Formula  Space group  System  Method  Atomic volume [A^3/atom]  measured
CrV2CN2  Fmmm  -1% biaxial strain in the (001) plane  MACE-MPA-0 (machine-learned potential)  8  -
NaNiTl2F6  I4/mmm, No. 139  -  SOGGA  14  -
GeMg4O5  I4/mmm, No. 139  pressurized to 15 GPa  DFT-PBEsol  9  -
Ag2SnS2Te  Cmc2_1, No. 36  [100] axis strained uniaxially by +0.5%  AM05  27  -
C34H16  P2_1/c, No. 14  -2.25% (001) biaxial strain  rVV10  9  unstrained C34H16 (P21/c): volume 9.23 Å³/atom (100 K, diffraction)
carbon diselenide  P6_3/mmc, No. 194  -  r2SCAN+rVV10  17  -
NaBiTi2O6  C2/m  -  MACE-MPA-0 (machine-learned potential)  16  -
ordered LiMg0.5Zn0.5F3  P4/mmm, No. 123  -  rev-vdW-DF2  12  -
Sr2Cu2CdO2Se2  I4/mmm  -  DFT-r2SCAN  18  -
MgHfTe2  P6_3/mmc, No. 194  -  DFT-r2SCAN  25  -
SrCa3Po4  Pm-3m  +1.5% biaxial strain in the (110) plane  DFT-PBEsol  36  -
ordered Mg0.4Cd0.6S  I-4m2, No. 119  -  DFT-PBEsol  24  -
Ti2VSn  P4_2/mmc, No. 131  -  r2SCAN+rVV10  17  -
AuSbAs  P213  at 1 GPa  PET-OMat-S (machine-learned potential)  23  -
MgLa2SiSe6  R-3, No. 148  -  PBEsol+D3  24  -
Hf6NO  R-3, No. 148  pressurized to 6 GPa  DFT-PBEsol  16  -